DFT results

Crystal; Space group; Case; Method; Remark; Result; observed
hexagonal LaCl3; P63/m; -; PET-OMAD-S (machine-learned potential); -; "elastic constant C44 14.68 GPa; Poisson's ratio (Hill average) 0.275; longitudinal speed of sound in a polycrystal 3.396 km/s; transverse speed of sound in a polycrystal 1.893 km/s; elastic Debye temperature 208.4 K"; Debye temperature = 119 K (calorimetric, from heat capacity below 20 K, uncertainty 8 K)
CuAu-ordered Ga2PAs; P-4m2; -; GGA-PBEsol; -; volume 21.4 Å³ per atom; -
O₈Si₃Sn; Immm, orthorhombic; -; r2SCAN meta-GGA; doubtful: it includes the strain energy of another functional's geometry; energy of mixing from SnO2 and SiO2 in the P42/mnm structure 128.1 meV/atom; -
Al₆TaW; Cmmm, orthorhombic; -; PET-OMat-S (machine-learned potential); -; "shear modulus (Hill average) 82.30 GPa; Young's modulus (Hill average) 204.2 GPa; Poisson's ratio (Hill average) 0.240; longitudinal speed of sound in a polycrystal 5.859 km/s; transverse speed of sound in a polycrystal 3.425 km/s; elastic Debye temperature 452.7 K"; -
hexagonal close-packed yttrium; -; +1.5% biaxial strain in the (0001) plane; GGA-PBEsol; doubtful; resistivity from phonons at 300 K (in the basal plane) 65.95 μΩ cm; unstrained Y (P63/mmc): resistivity = 72.5 μΩ cm (single crystal, in the basal plane, 298 K)
CMoNbSi; P3m1, trigonal; -; r2SCAN meta-GGA; doubtful; "resistivity from phonons at 300 K (in the basal plane) 135.2 μΩ cm; resistivity from phonons at 300 K (along c) 129.4 μΩ cm; electron-phonon coupling constant λ 1.328; electrons' mean free path at 300 K 1.061 nm"; -
cristobalite-type boron arsenate; I-4, tetragonal; -; GW (G0W0@PBEsol); -; calculated smallest direct gap 8.150 eV; -
CdHgS₂; P3m1, trigonal; -; PET-OMAD-S (machine-learned potential); -; volume 25.0 Å³ per atom; -
rock-salt potassium bromide; Fm-3m, cubic; -; GGA-PBEsol; without LO-TO splitting; highest zone-center phonon frequency 113 cm⁻¹; KBr (Fm-3m): highest zone-centre phonon = 115 cm⁻¹ (film, far-infrared transmission)
Na2Te; Fm-3m; at 2 GPa; AM05; -; hole mass (harmonic mean over directions) 0.637 m_e; -
antifluorite Rb2Te; Fm-3m; -; TASK; -; calculated smallest direct gap 4.585 eV; -
zinc-blende ZnS; -; +0.8% biaxial strain in the (001) plane; PET-OMat-S (machine-learned potential); -; "energy relative to the unstrained cell 0.688 meV/atom; mean in-plane stress, positive in tension 0.697 GPa"; -